First-principles data

When VPt5 (space group Cmmm) (in the unit cell of TiPt5) is calculated with DFT (LDA), the total magnetic moment per atom is 0.07 μB per atom.

When ScRh3B2 (space group P6/mmm) (+1.5% [0001]/[1-100] shear strain) is calculated with PET-OMAD-S (machine-learned potential) (remark: without LO-TO splitting), the highest-frequency Γ mode without LO–TO splitting is 647 1/cm.

When YPdGa2Al4 (space group P4/mmm) is calculated with MACE-MPA-0 (machine-learned potential), the enthalpy of formation is -0.53 eV per atom.

We ran DFT-HSE06 on Cd3ZnS3Te (space group P3m1) (+3% biaxial (0001) strain at constant perpendicular cell length) and found that its computed Eg is 0.67 eV.

We ran SevenNet-0 (machine-learned potential) on Cs2AuBr (space group R-3m) and found that its enthalpy of formation is -1.12 eV per atom.

We ran DFT-r2SCAN on AgTl4AlSe8 (space group P-42m) (in the unit cell of AgIn4AlSe8) and found that its mean distance to the closest neighbouring atom is 2.546 Å and its mean bond length between the Tl site and its 4 nearest neighbours is 2.675 Å.

When Li2MgGeSe2S2 (space group C2) is calculated with DFT-r2SCAN (remark: doubtful), the electron band mass is 0.76 m₀.

We ran DFT-r2SCAN on Rb2K2Sr3CaSb4 (space group Fmm2) and found that its mean separation ⟨d⟩ between strontium and its 4 closest neighbors is 3.304 Å.

When YPt3P (space group P4mm) is calculated with DFT-r2SCAN, the ab-plane electron-phonon resistivity at room temperature is 34.59 μΩ cm, the phonon resistivity ρph parallel to c at room temperature is 28.40 μΩ cm, the electron-phonon coupling parameter is 0.483 and the mean free path le of conduction electrons at room temperature is 5.617 nm.

When InAl3As2Sb2 (space group R3m) ((0001) biaxial strain, ε = -3%) is calculated with DFT-HSE06 (remark: without LO-TO splitting), the highest-frequency Γ mode without LO–TO splitting is 381 1/cm.

We ran DFT-PBEsol on TaNi (space group P4/nmm) and found that its elastic stiffness constant C13 is 180.9 GPa, its elastic stiffness constant C33 is 343.1 GPa, its elastic stiffness constant C44 is 110.6 GPa, its directionally averaged bare plasma frequency is 4.886 eV, its ab-plane unscreened plasma frequency is 5.217 eV and its unscreened plasma frequency along c is 4.147 eV.

When LaWN3 (space group Pmc21) is calculated with DFT-HSE06, the volume is 12.9 Å^3/atom.

When calcite-type strontium carbonate (space group R-3c) is calculated with DFT-PBEsol, the enthalpy of formation is -2.34 eV per atom. In the lab, SrCO3 (Pnma) shows a formation enthalpy of -1220.1 kJ/mol (298 K).

When VIr5 (space group P4/mmm) is calculated with TM, the enthalpy of formation is -0.18 eV per atom.

We ran DFT-HSE06 on lutetium(III) phosphate (space group P4/nbm) and found that its computed direct gap Eg,dir is 6.567 eV. As measured, LuPO4 (I41/amd) has an optical gap of 8.6 eV (host exciton creation energy).

When Ba2ZnCd3Ge4 (space group C222) is calculated with DFT-PBEsol, the compression modulus is 55 GPa.

We ran DFT-PBEsol on Cs2KH6N3 (space group Cm) (remark: doubtful: the cell and its end members may not have kept one structure) and found that its excess enthalpy over a mechanical mixture of Cm CsH2N and Cm KH2N is 2.391 meV/atom.

We ran DFT-HSE06 on zinc telluride (space group P6422) ((11-20) biaxial strain, ε = +2.4%) and found that its computed Eg is 1.22 eV. When unstrained ZnTe (zincblende, F-43m) is measured, the band gap is 2.3 eV.

We ran DFT (LDA) on CaRe2O8 (space group P-3m1) (remark: doubtful: it relaxed to a cell whose proportions differ from the given one's by over 8%) and found that its volume is 14.5 Å^3/atom.

When Li2TlI3 (space group P-4m2) (at 3 GPa) is calculated with DFT-r2SCAN (remark: without LO-TO splitting), the highest-frequency Γ mode without LO–TO splitting is 409 1/cm.

When ZrMoN (space group P4/nmm) (pressure: 12 GPa) is calculated with DFT-r2SCAN, the lowest zone-centre optic mode frequency (negative when imaginary) is 141.9 1/cm.

We ran WC on InPS2Se2 (space group C2) and found that its computed Eg is 1.56 eV.

We ran SCAN+rVV10 on SnSiGe2 (space group Pmm2) (-0.8% uniaxial deformation along [100]) and found that its computed Eg is 0.00 eV.

When Sn2Ge2Se3Te (space group Pm) is calculated with DD-RSH-CAM, the computed direct gap Eg,dir is 0.940 eV.